DFT results

B2 TiCo (Pm-3m, #221) / DFT-HSE06 / magnetic moment 0.45 μB/atom
CdI2-type VCl2 / RPBE (remark: it relaxed far from the starting structure; in its own antiferromagnetic order) / magnetic moment 0.00 μB/atom
Heusler Co2FeGe (Fm-3m) / PBE0 / magnetic moment 1.50 μB/atom [expt.: saturation moment per atom = 1.498 μB (polycrystal, saturation magnetization)]
TiMn2 (P63/mmc, #194) / rev-vdW-DF2 / magnetic moment 0.00 μB/atom
Y5Sn3 (P63/mcm) / DFT-PBE / magnetic moment 0.00 μB/atom
filled skutterudite PrFe4P12 / r2SCANh (remark: 4f moments left out) / magnetic moment 0.03 μB/atom
hexagonal Ce2O3 / B3LYP (remark: in its own antiferromagnetic order) / magnetic moment 0.00 μB/atom
VOCl (Pmmn, #59) / BEEF-vdW / magnetic moment 0.67 μB/atom
β-MnS (F-43m) / rev-vdW-DF2 (remark: in its own antiferromagnetic order) / magnetic moment 0.00 μB/atom
EuPd2Si2 (I4/mmm, #139) / PBE0 (remark: in its own antiferromagnetic order) / magnetic moment 0.00 μB/atom
Heusler Rh2MnGe (Fm-3m, #225) / AM05 (remark: in its own antiferromagnetic order) / magnetic moment 0.00 μB/atom [expt.: saturation moment per atom = 1.16 μB (L2_1 Heusler)]
Rh2Si (Pnma, #62) / vdW-DF3-opt2 / magnetic moment 0.00 μB/atom
CeIr2 (Fd-3m, #227) / BLYP / magnetic moment 0.15 μB/atom
Li3NiCoMnO6 (C2, #5) / DFT-PBEsol (remark: in its own antiferromagnetic order) / magnetic moment 0.00 μB/atom
GdPt (Pnma) / BLYP (remark: in its own antiferromagnetic order) / magnetic moment 0.00 μB/atom [expt.: saturation moment per atom = 3.35 μB (polycrystal, 4.2 K, spontaneous magnetization)]
BaEr2CuO5 (Pnma, #62) / r2SCANh (remark: in its own antiferromagnetic order; 4f moments left out) / magnetic moment 0.00 μB/atom
EuCd2P2 (P-3m1, #164) / HSEsol / magnetic moment 1.40 μB/atom [expt.: saturation moment per atom = 1.38 μB (trigonal CaAl2Si2-type, 1.8 K, magnetometry)]
Heusler Fe2VSn / DFT-r2SCAN (remark: in its own antiferromagnetic order) / magnetic moment 0.00 μB/atom
L12 TmPt3 / r2SCANh (remark: 4f moments left out) / magnetic moment 0.07 μB/atom
brownmillerite Ca2Fe2O5 / DFT-r2SCAN (remark: in its own antiferromagnetic order) / magnetic moment 0.00 μB/atom
B2 YRh / vdW-DF-cx / magnetic moment 0.00 μB/atom
Heusler Co2TiAl / HSE06+D3 (remark: in its own antiferromagnetic order) / magnetic moment 0.00 μB/atom [expt.: saturation moment per atom = 0.175 μB (L2_1)]
1T-FeI2 / DFT-PBEsol (remark: in its own antiferromagnetic order) / magnetic moment 0.00 μB/atom
L12-ordered Fe3Pt / revPBE+D3 / magnetic moment 2.07 μB/atom [expt.: saturation moment per atom = 2.2 μB (Cu3Au (L1_2) type, ordered, extrapolated to 0 K, magnetization)]
LaNi12B6 (Cmc21, #36) / rVV10 / magnetic moment 0.00 μB/atom
CrF2 (P21/c, #14) / r2SCANh (remark: in its own antiferromagnetic order) / magnetic moment 0.00 μB/atom
1T-NiTe2 / B3LYP / magnetic moment 0.08 μB/atom
fluorite-type LaH2 (Fm-3m) / B3LYP / magnetic moment 0.00 μB/atom
perovskite GdMnO3 / r2SCAN0 / magnetic moment 0.60 μB/atom
LaIr3 (R-3m, #166) / HSEsol / magnetic moment 0.00 μB/atom
Fe2GeO4 (Fd-3m, #227) / revPBE / magnetic moment 1.14 μB/atom
KOs2O6 (Fd-3m, #227) / MS2 / magnetic moment 0.00 μB/atom